First-principles data

| Crystal | Space group | Case | Theory | Remark | Result | experimental value |
|---|---|---|---|---|---|---|
| NaAsCO | R3m, no. 160 | - | DFT-PBEsol | doubtful | lattice parameter c 16.11 Å | - |
| ordered AlP0.5Sb0.5 | P-4m2, no. 115 | uniaxial [100] strain of +2% | DFT-PBEsol | - | lattice parameter c 5.756 Å; crystallographic density D_x 3.478 g/cm3; average nearest-neighbour interatomic distance 2.475 Å; minimum distance from Sb to its nearest neighbors 2.613 Å; maximum first-shell Sb–neighbour separation r_max 2.624 Å; mean transverse strain ε_trans -0.528 % | - |
| boron nitride | P-6m2, no. 187 | -1% (0001) biaxial strain | rev-vdW-DF2 | doubtful | lattice parameter c 6.520 Å | unstrained BN (α-BN, graphite type, P-6m2): a = 2.504, c = 6.674 Å |
| ordered Mg0.5Zn0.5O | R-3m, no. 166 | -1.5% (11-20) biaxial strain | DFT-PBEsol | - | lattice parameter c 14.40 Å; crystallographic density D_x 5.399 g/cm3; average nearest-neighbour interatomic distance 2.081 Å; minimum distance from Zn to its nearest neighbors 2.106 Å; maximum first-shell Zn–neighbour separation r_max 2.138 Å; perpendicular strain ε_⊥ along the (11-20) normal 1.073 % | - |
| alpha-aluminium hydride | - | +1% (10-10) biaxial strain | DFT-PBEsol | - | lattice parameter c 11.86 Å; crystallographic density D_x 1.553 g/cm3; average nearest-neighbour interatomic distance 1.725 Å; minimum distance from Al to its nearest neighbors 1.724 Å; maximum first-shell Al–neighbour separation r_max 1.729 Å; perpendicular strain ε_⊥ along the (10-10) normal -0.163 % | unstrained AlH3 (R-3c): a = 4.449, c = 11.804 Å (powder); unstrained AlH3 (α, R-3c): density 1.477 g/cm³ |
| KO3Br | R3m, no. 160 | P = 3 GPa | DFT-r2SCAN | doubtful | lattice parameter c 7.747 Å | KO3Br (KO3Br type, R3m) at ambient pressure: a = 6.015, c = 8.142 Å |
| ordered Ga0.25Al0.75N | I-42m, no. 121 | -3% (100) biaxial strain | DFT-PBEsol | - | lattice parameter c 8.546 Å; crystallographic density D_x 4.136 g/cm3; average nearest-neighbour interatomic distance 1.882 Å; minimum distance from N to its nearest neighbors 1.873 Å; maximum first-shell N–neighbour separation r_max 1.935 Å; perpendicular strain ε_⊥ along the (100) normal 3.081 % | - |
| HfFeSi | Pnma, no. 62 | - | DFT-PBEsol | doubtful | lattice parameter c 6.815 Å | c = 7.155 Å (Guinier powder X-ray diffraction, on the paper's own axes) |